{"compound": "orthorhombic Pd₂MnPt₃Ni₂", "space_group": "Cmmm, No. 65", "method": "LDA", "magnetic moment [μB per atom]": 0.6}
{"compound": "cubic rubidium germanium tribromide", "space_group": "Pm3̄m, No. 221", "system": "using the RbSnBr₃ cell parameters", "method": "PBE", "bulk modulus [GPa]": 10}
{"compound": "cubic AsCu₃", "space_group": "Pm3̄m, No. 221", "method": "LDA+SOC", "remark": "doubtful", "density of states at the Fermi level [states/eV per atom]": 0.276, "mean Fermi velocity [10⁵ m/s]": 9.544}
{"compound": "YSc2Al2N5", "space_group": "R3m", "method": "r2SCAN", "electron effective mass [electron masses]": 0.35}
{"compound": "Ga8SnGeO16", "space_group": "P-1", "system": "-1% biaxial strain in the (010) plane", "method": "PBEsol", "volume [Å³ per atom]": 11}
{"compound": "trigonal Ga₃Sb₂As", "space_group": "P3m1, No. 156", "method": "WC", "remark": "doubtful", "density of states within about 0.2 eV of the Fermi level [states/eV per atom]": 0.031}
{"compound": "Tl3SbS3", "space_group": "R3m", "system": "+0.75% uniaxial strain along [11-20]", "method": "PBEsol", "remark": "doubtful", "mean electronic relative permittivity": 11.55, "long-wavelength refractive index (mean over directions)": 3.399}
{"compound": "orthorhombic KYPdO₃", "space_group": "Imm2, No. 44", "system": "using the KYCuO₃ cell parameters", "method": "PBEsol", "calculated band gap [eV]": 0.8}
{"compound": "Sc5GaN6", "space_group": "P4/mmm", "method": "LDA", "calculated band gap [eV]": 0.0}
{"compound": "orthorhombic ordered Sn₀.₂₅Si₀.₇₅O₂", "space_group": "Cmmm, No. 65", "method": "PET-MAD-S 1.6+D3(BJ) (machine-learned potential)", "volume [Å³ per atom]": 9}
{"compound": "monoclinic zinc metavanadate", "space_group": "C2/m, No. 12", "method": "PBE", "remark": "doubtful: this method may have relaxed the cell to another structure than the given one", "shortest distance from V to its first shell of neighbours [Å]": 1.656, "longest distance from V to its first shell of neighbours [Å]": 2.048}
{"compound": "cubic NbW₂Al", "space_group": "Fm3̄m, No. 225", "method": "PBE", "lowest optical phonon at the zone centre (negative if imaginary) [cm⁻¹]": 94.30}
{"compound": "monoclinic In₄AlGa₃N₇P", "space_group": "Pm, No. 6", "system": "(001) in-plane biaxial strain of +1.5%", "method": "GFN1-xTB (tight binding)", "volume [Å³ per atom]": 16}
{"compound": "CrZn3As2Cl2", "space_group": "Cmm2", "method": "PW91", "density of states within about 0.2 eV of the Fermi level [states/eV per atom]": 0.227, "spin polarisation near the Fermi level [%]": 96.09, "largest spin moment on one atom [μB]": 3.697}
{"compound": "monoclinic GaAl₅P₆", "space_group": "Cm, No. 8", "method": "PBE", "lattice constant a [Å]": 14.43, "lattice constant b [Å]": 3.887, "lattice constant c [Å]": 9.274, "density [g/cm³]": 2.589, "mean distance to the nearest neighbour [Å]": 2.381, "β of the conventional cell [°]": 105.7}
{"compound": "InAlHf2O6", "space_group": "P4/mmm", "method": "WC", "remark": "doubtful: it includes the strain energy of another functional's geometry", "formation energy [eV per atom]": -2.2}
{"compound": "hexagonal zinc telluride", "space_group": "P6₃mc, No. 186", "lab value": "volume = 27.59 Å³/atom (diffraction)", "method": "PET-OMat-S+D3(BJ) (machine-learned potential)", "volume [Å³ per atom]": 28}
{"compound": "monoclinic ordered Si₀.₅Ge₂.₅P₄", "space_group": "Cc, No. 9", "method": "PET-OMat-S+D3(BJ) (machine-learned potential)", "lowest optical phonon at the zone centre (negative if imaginary) [cm⁻¹]": 54.32}
{"compound": "cubic Rb₄TiSe₄", "space_group": "P4̄3m, No. 215", "method": "MACE-MPA-0 (machine-learned potential)", "bulk modulus [GPa]": 14}
{"compound": "hexagonal Tl₂VCS", "space_group": "P6̄m2, No. 187", "method": "BLYP", "magnetic moment [μB per atom]": 0.2}
{"compound": "Pd3CoSe2Te2", "space_group": "P3m1", "system": "+2.4% biaxial strain in the (0001) plane", "method": "PBE", "density of states within about 0.2 eV of the Fermi level [states/eV per atom]": 0.760, "energy relative to the unstrained cell [meV/atom]": 8.774, "mean in-plane stress, positive in tension [GPa]": 3.122}
{"compound": "trigonal Cd₅MgS₅Se", "space_group": "P31m, No. 157", "method": "r2SCAN", "elastic constant C13 [GPa]": 42.71, "elastic constant C33 [GPa]": 91.24, "elastic constant C44 [GPa]": 14.99, "Poisson's ratio (Hill average)": 0.367, "longitudinal speed of sound in a polycrystal [km/s]": 4.253, "transverse speed of sound in a polycrystal [km/s]": 1.951}
{"compound": "rhombohedral Sc₂BiAlO₆", "space_group": "R3, No. 146", "method": "r2SCAN", "elastic constant C33 [GPa]": 221.0, "elastic constant C44 [GPa]": 71.85, "Poisson's ratio (Hill average)": 0.323, "longitudinal speed of sound in a polycrystal [km/s]": 6.747, "transverse speed of sound in a polycrystal [km/s]": 3.453, "elastic Debye temperature [K]": 504.4}
{"compound": "tetragonal PtH₄", "space_group": "I4₁md, No. 109", "system": "(001) in-plane biaxial strain of -1%", "method": "PBEsol", "lattice constant a [Å]": 5.217, "lattice constant c [Å]": 5.663, "density [g/cm³]": 8.580, "mean distance to the nearest neighbour [Å]": 1.613, "shortest distance from Pt to its first shell of neighbours [Å]": 1.562, "longest distance from Pt to its first shell of neighbours [Å]": 1.839}